AgCdGaTe3 (Cc); r²SCAN+rVV10; shear modulus G: 15 GPa; elastic modulus: 42 GPa
CsCuZrSe3 (Cmcm); DD-r²SCANH with spin-orbit coupling; calculated band-gap energy: 1.13 eV
Ba3MoO6 (P21/c); HSE06 hybrid DFT; total magnetic moment per atom: 0.00 μB/atom
WAlB (Cmcm); r2SCAN meta-GGA; mass per unit volume: 10.64 g/cc; energy above the convex hull of competing phases: -20 meV/atom; cohesive energy of the solid: 6.24 eV atom⁻¹; DOS at the Fermi level: 0.19 per eV per atom
CaBiO3 (P21/c); r²SCAN+rVV10; shear modulus G: 56 GPa; elastic modulus: 147 GPa
LaSc3S6 (P21/m), (30-1) surface plane; r²SCAN+rVV10; surface formation energy: 0.72 J/m²
Sr4TiN4 (P-1); r²SCAN+rVV10; mass per unit volume: 4.61 g/cc; energy above the convex hull of competing phases: -9 meV/atom; cohesive energy of the solid: 4.75 eV atom⁻¹
HfZr2N3 (P-3m1); r2SCAN meta-GGA; E_form: -1.92 eV atom⁻¹
CaCu4In (F-43m); r2SCAN meta-GGA; maximum zone-center phonon frequency without the nonanalytic correction: 249 1/cm; lowest optical phonon frequency: 105 1/cm; in-phase vibration frequency of Ca and its periodic replicas: 210.8 1/cm
Sr3Se2S (Cc), temperature: 300, grain: 20, mass of: Sr, mass: 24.3; Boltzmann equation in r²SCAN+rVV10, with Sr's mass set to 24.3; average lattice thermal conductivity at 300 K (BTE, r2SCAN) with the atomic mass of one element changed: 2.24 W/mK; lattice thermal conductivity along the most conductive direction at 300 K (BTE, r2SCAN, atomic mass of one element changed): 2.39 W/mK; lattice thermal conductivity along the least conductive direction at 300 K (BTE, r2SCAN, one element's atomic mass modified): 2.05 W/mK; κ_lat anisotropy ratio (max/min) at 300 K from the r2SCAN phonon BTE with mass substitution on a single element: 1.17; mean phonon thermal conductivity of the isotopically pure crystal at 300 K from the Boltzmann transport equation in r2SCAN, with the mass of one element altered: 2.26 W/mK; mean relative phonon linewidth at 300 K (BTE, r2SCAN, one element's mass changed): 1.92 %
VNi2P3 (Pnma), (031) surface, no spin; r2SCAN meta-GGA; surface formation energy: 1.08 J/m²
IrF4 (Fdd2); r2SCAN meta-GGA; E_form: -1.58 eV atom⁻¹
A-site-ordered perovskite SrCu3Sn4O12; r²SCAN+U; total magnetic moment per atom: 0.15 μB/atom
Ti3SiC2 (P63/mmc); r2SCAN meta-GGA; resistivity ρ at 300 K: 18.8 μΩ-cm [observed: resistivity = 22 μΩ cm (295 K)]
Mn5Co6Al (Cmmm); r2SCAN meta-GGA; atomic volume: 11.4 Å3/atom
Na2ZnPtO4 (P2/m); r2SCAN meta-GGA; B0: 119 GPa